| compound | symmetry | case | experiment | method | remark | result |
|---|---|---|---|---|---|---|
| cubic AlRhRuSi(110) surface | No. 216 | 8.3 Å thick film | - | PBEsol | - | work function 4.97 eV |
| cubic BiGaZn(110) surface | No. 216 | 18.6 Å thick film | - | PBEsol+D3(BJ) | - | work function 4.22 eV |
| tistarite (Ti2O3) | - | - | volume = 10.44 Å³/atom (diffraction) | r²SCAN | - | volume 10.4 Å³ per atom |
| monoclinic FeMnS3(010) surface | No. 11 | 11.3 Å thick film | - | HSE06 | doubtful: it includes the strain energy of another functional's geometry | surface energy 0.79 J/m² |
| monoclinic Al2Ga3InN6 | No. 5 | - | - | HISS+SOC | doubtful | hole mass (harmonic mean over directions) 0.588 m_e |
| zircon-type VScO4 | No. 141 | Cu on the vanadium site, substitution level 1/8 | undoped VScO4 (I41/amd): optical gap = 3.49 eV (77 K, lowest band of the luminescence excitation spectrum) | revPBE0 | - | theoretical widest gap near the Fermi level 2.627 eV; theoretical gap between filled and empty levels 2.468 eV |
| tetragonal AlMn2Si(110) surface | No. 123 | 6.1 Å thick film | - | PBEsol | - | density of states within about 0.2 eV of the Fermi level 0.839 states/eV per atom; spin polarisation near the Fermi level -42.03 %; largest spin moment on one atom 2.198 μB |
| CaY2In9 | P4/mmm | Mg substituting for In (site 1 of 4), 1 in 18 | - | HSE06 | - | substitution energy 0.00 eV |